Computed values

formula	symmetry	case	functional	atomic volume [Å³/atom]	measured
PbSi4C3Ge2	R3m	at 6 GPa	rev-vdW-DF2	14.4	-
MoReTe4 (molybdenum rhenium telluride)	P-6m2	-	PBE+D3(BJ)	24.2	-
NaTi2CAs	P4mm	-1.2% uniaxial strain along [100]	RPBE	20.4	-
Sn7Si (tin silicide)	P-43m	-	PET-MAD-S 1.6 (machine-learned potential)	33.3	-
Cu6SbAsSe8	Amm2	-	optB88-vdW	23.5	-
WZrSe3Te	P3m1	-	rev-vdW-DF2	23.9	-
LiAlTe2 (lithium aluminum telluride)	R-3m	-	PET-OMat-S (machine-learned potential)	24.8	-
RuMo2	P-3m1	-	MACE-MPA-0 (machine-learned potential)	15.1	-
Ga2AlN2Sb	P3m1	-	SevenNet-0 (machine-learned potential)	16.5	-
zinc blende ZnSe	F-43m	-	SevenNet-l3i5 (machine-learned potential)	23.6	volume 22.55 Å³/atom (diffraction)
InAl3N4 (indium aluminum nitride)	P3m1	(0001) biaxial strain, ε = -1.5%	PBE	11.7	-
Ge3Si7	Imm2	(001) biaxial strain, ε = +3%	Tersoff (force field)	21.4	-
Ta-Cu compound TaCu	P-6m2	-	PBEsol	15.1	-
wurtzite boron phosphide	-	uniaxial strain ε = +3% along [11-20]	LDA	11.6	unstrained BP (F-43m): volume 11.77 Å³/atom (diffraction)
Pt8GeSi3	P2/m	(001) biaxial strain, ε = +1%	PBEsol	15.7	-
Co2Ni2SiGe	P3m1	-	PBEsol	10.8	-
W2CuAl5	P4/mmm	+0.8% uniaxial strain along [100]	r²SCAN	14.5	-
Be4I5Br3	P1	-1.5% biaxial strain in the (001) plane	r2SCAN+D3(BJ)	31.4	-
cubic BaTiO3	Pm-3m	-	BLYP	13.5	volume 12.87 Å³/atom (diffraction)
Sr3PdCrO6 (strontium palladium chromium oxide)	C2/c	-	PBE+U	14.3	-
Sr2ZrRuO6 (strontium zirconium ruthenium oxide)	I4/m	uniaxial strain ε = -2% along [001]	PBE	13.2	-
Ir-Cu compound IrCu2	I4/mmm	(110) biaxial strain, ε = -0.5%	AM05	12.3	-
La2YLuO6 (lanthanum yttrium lutetium oxide)	Pm	-	MACE-MPA-0+D3(BJ) (machine-learned potential)	14.7	-
YAlIn2N4 (yttrium aluminum indium nitride)	Pmm2	-	MACE-MPA-0 (machine-learned potential)	12.5	-